Calculated properties

Calculations on Ru substituting for Si in β-Y2Si2O7 (C2/m) (16.7% Ru) with hybrid DFT (HSE06) yield a lattice parameter a of 6.821 angstrom, a b of 9.058 angstrom, a c-axis length of 4.826 angstrom, an average distance from the impurity site to the 4 nearest atoms of 1.867 angstrom and a change in cell volume per atom of 2.060 %.
Calculations on a (100) slab of Zr2Ni2Sb (slab thickness of about 10 Å, surface indexed in the ordered cell) with DFT (PBEsol) yield a lattice parameter a of 3.624 angstrom, a b of 6.800 angstrom, an average nearest-neighbour interatomic distance of 2.539 angstrom and a geometric thickness (center to center of the outermost atoms) of 8.597 angstrom.
Calculations on Pb substituting for Sn (site 2 of 3) in La4GaSn3 (Pmm2) (1 in 12) with DFT (r2SCAN) yield a lattice parameter a of 4.409 angstrom, a b of 4.808 angstrom, a c-axis length of 11.89 angstrom, an average distance from the impurity site to the 2 nearest atoms of 2.929 angstrom and a change in cell volume per atom of 0.263 %.
With DFT (r2SCAN), we obtain for a calcium atom occupying an yttrium lattice site in LaYPd6 (P4/mmm) (substituted fraction x = 1/4) a lattice parameter a of 4.159 angstrom, a c-axis length of 8.275 angstrom, an average distance from the impurity site to the 12 nearest atoms of 2.923 angstrom and a change in cell volume per atom of 0.068 %.
With DFT (r2SCAN), we obtain for a tungsten atom occupying a molybdenum lattice site (next to 2 N) in Ta3Mo3CN3 (P4mm) (substituted fraction x = 1/12) a lattice parameter a of 3.044 angstrom, a c-axis length of 12.64 angstrom, an average distance from the impurity site to the 2 nearest atoms of 2.173 angstrom and a change in cell volume per atom of 0.025 %.
With DFT (PBEsol), we obtain for an erbium atom occupying a thorium lattice site in Mg2Th (Fd-3m) (substituted fraction x = 1/8) a lattice parameter a of 8.467 angstrom, an average distance from the impurity site to the 16 nearest atoms of 3.559 angstrom and a change in cell volume per atom of 0.245 %.
Calculations on an indium atom occupying an antimony lattice site in Pt7Sb (Fm-3m) (12.5% In substitution) with DFT (r2SCAN) yield a lattice parameter a of 7.987 angstrom, an average distance from the impurity site to the 12 nearest atoms of 2.823 angstrom and a change in cell volume per atom of -0.106 %.
Calculations on a (001) slab of Cr2TeO6 (roughly 9 angstroms thick) with DFT (PBEsol) yield a lattice parameter a of 4.547 angstrom, an average nearest-neighbour interatomic distance of 1.808 angstrom and a geometric thickness (center to center of the outermost atoms) of 8.859 angstrom.
With r²SCAN+D3(BJ), we obtain for an antimony atom occupying a selenium lattice site (site 7 of 7) in ordered Hf0.75Zr0.25S0.25Se1.75 (P3m1) (substituted fraction x = 1/21) a lattice parameter a of 3.743 angstrom, a c-axis length of 24.58 angstrom, an average distance from the impurity site to the 3 nearest atoms of 2.883 angstrom and a change in cell volume per atom of -0.256 %.
Calculations on Ba2La2NiTe2O12 (R-3) with DFT (r2SCAN) yield a lattice parameter a of 5.697 angstrom and a c-axis length of 27.68 angstrom. When it is measured, a = 5.681 Å (295 K, powder X-ray diffraction).
With DFT (r2SCAN), we obtain for BaMg2Ag4Zn (R-3m) a lattice parameter a of 4.654 angstrom, a c-axis length of 29.02 angstrom, a mass density of 6.248 g/cm^3, an average nearest-neighbour interatomic distance of 2.802 angstrom and a minimum atomic pair distance r_min of 2.567 angstrom.
Calculations on BeCdHgS3 (P3m1) with DFT (r2SCAN) yield a lattice parameter a of 3.906 angstrom and a c-axis length of 9.882 angstrom.
Calculations on NbPd6Sb (P4/mmm) with DFT (r2SCAN) yield a lattice parameter a of 5.671 angstrom, a c-axis length of 3.928 angstrom, a mass density of 11.21 g/cm^3, an average nearest-neighbour interatomic distance of 2.768 angstrom and an average distance from Nb to its 12 nearest neighbors of 2.783 angstrom.
With DFT (r2SCAN), we obtain for a copper atom occupying a palladium lattice site (next to 8 Pd and 4 Te) in Pd5Au2Te (C2/m) (substituted fraction x = 1/20) a lattice parameter a of 5.915 angstrom, a b of 5.918 angstrom, a c-axis length of 8.008 angstrom, an average distance from the impurity site to the 12 nearest atoms of 2.805 angstrom and a change in cell volume per atom of -0.445 %.
With DFT (r2SCAN), we obtain for a tantalum atom occupying a zinc lattice site in wurtzite zinc(II) selenide (substituted fraction x = 1/24) a lattice parameter a of 4.019 angstrom, a c-axis length of 6.584 angstrom, an average distance from the impurity site to the 4 nearest atoms of 2.551 angstrom and a change in cell volume per atom of 1.182 %.
With DFT (r2SCAN), we obtain for a cobalt atom occupying a platinum lattice site in Pt4Cu3Al (C2/m) (substituted fraction x = 1/16) a lattice parameter a of 5.590 angstrom, a b of 5.585 angstrom, a c-axis length of 7.468 angstrom, an average distance from the impurity site to the 12 nearest atoms of 2.656 angstrom and a change in cell volume per atom of -0.528 %.
With DFT (r2SCAN), we obtain for InPd2SnBi (C2/m) a lattice parameter a of 13.59 angstrom, a b of 4.394 angstrom, a c-axis length of 9.778 angstrom, a mass density of 9.631 g/cm^3, an average nearest-neighbour interatomic distance of 2.730 angstrom and an angle β between the conventional lattice vectors a and c of 129.3 °.
With DFT (r2SCAN), we obtain for Hf3Zr14WP18 (C2) a lattice parameter a of 12.35 angstrom, a b of 11.18 angstrom and a c-axis length of 10.52 angstrom.
Calculations on ordered PtS0.5Se1.5 (P3m1) with r²SCAN+rVV10 yield a lattice parameter a of 3.686 angstrom and a c-axis length of 10.52 angstrom.
With DFT (r2SCAN), we obtain for a silver atom occupying a platinum lattice site (site 3 of 5) in Mg3Pt12Bi (P4/mmm) (substituted fraction x = 1/24) a lattice parameter a of 3.977 angstrom, a c-axis length of 16.02 angstrom, an average distance from the impurity site to the 12 nearest atoms of 2.804 angstrom and a change in cell volume per atom of 0.504 %.
With DFT (r2SCAN), we obtain for ordered Sn0.0625Ge0.9375 (Cm) a lattice parameter a of 7.027 angstrom, a b of 4.057 angstrom and a c-axis length of 26.59 angstrom.
With hybrid DFT (HSE06), we obtain for ReSi5N8 (P1) (mid pair) a lattice parameter a of 5.777 angstrom, a b of 7.780 angstrom, a c-axis length of 7.761 angstrom and a shortest Re–Re distance of 2.657 angstrom.
With DFT (r2SCAN), we obtain for a lead atom occupying an indium lattice site (site 5 of 5) in In5Ga2P4As3 (Cm) (substituted fraction x = 1/10) a lattice parameter a of 18.18 angstrom, a b of 4.159 angstrom, a c-axis length of 10.22 angstrom, an average distance from the impurity site to the 4 nearest atoms of 2.734 angstrom and a change in cell volume per atom of 1.728 %.
Calculations on a cobalt atom occupying a chromium lattice site (4-fold site) in CuCr5Se8 (I-4m2) (substituted fraction x = 1/10) with DFT (PBEsol) yield a lattice parameter a of 7.267 angstrom, a c-axis length of 10.23 angstrom, an average distance from the impurity site to the 4 nearest atoms of 2.302 angstrom and a change in cell volume per atom of -1.752 %.
With DFT (r2SCAN), we obtain for a chlorine atom occupying a selenium lattice site (site 2 of 2) in La4SbSe3 (Pmmm) (substituted fraction x = 1/12) a lattice parameter a of 4.402 angstrom, a b of 6.231 angstrom, a c-axis length of 8.794 angstrom, an average distance from the impurity site to the 6 nearest atoms of 3.197 angstrom and a change in cell volume per atom of -0.248 %.
Calculations on a (100) slab of YInGaN3 (slab thickness of about 11 Å, surface indexed in the ordered cell) with DFT (PBEsol) yield a lattice parameter a of 5.389 angstrom, a b of 6.118 angstrom, an average nearest-neighbour interatomic distance of 1.987 angstrom and a geometric thickness (center to center of the outermost atoms) of 9.094 angstrom.
Calculations on betaII-lithium manganese orthosilicate with hybrid DFT (HSE06) yield a lattice parameter a of 6.292 angstrom, a b of 5.363 angstrom and a c-axis length of 4.978 angstrom. Experimentally, Li2MnSiO4 (Pmn21) has a = 6.313, b = 5.368, c = 4.968 Å (295 K, diffraction, on the paper's own axes).
With DFT (r2SCAN), we obtain for MgCd4Zn2Te7 (Imm2) a lattice parameter a of 4.522 angstrom, a b of 4.526 angstrom and a c-axis length of 45.21 angstrom.
With DFT (r2SCAN), we obtain for Pd3Au2AgSn6 (C2/m) a lattice parameter a of 13.38 angstrom, a b of 4.210 angstrom, a c-axis length of 9.141 angstrom, a mass density of 9.934 g/cm^3, an average nearest-neighbour interatomic distance of 2.757 angstrom and an angle β between the conventional lattice vectors a and c of 95.33 °.
With DFT (r2SCAN), we obtain for Ta4CoAl (P4/mcc) a lattice parameter a of 6.249 angstrom and a c-axis length of 5.025 angstrom.
Calculations on CrGa2S4 (P-3m1) with rVV10 yield a lattice parameter a of 3.722 angstrom, a c-axis length of 12.15 angstrom, a mass density of 3.643 g/cm^3, an average nearest-neighbour interatomic distance of 2.352 angstrom and an average interlayer spacing of 12.15 angstrom. Measurements on CrGa2S4 (spinel, Fd-3m) find a density of 4.31 g/cm³ (X-ray density).
Calculations on a fluorine atom occupying a nitrogen lattice site in θ-tantalum mononitride (P-6m2) (substituted fraction x = 1/18) with DFT (r2SCAN) yield a lattice parameter a of 2.938 angstrom, a c-axis length of 2.915 angstrom, an average distance from the impurity site to the 6 nearest atoms of 2.324 angstrom and a change in cell volume per atom of 1.176 %.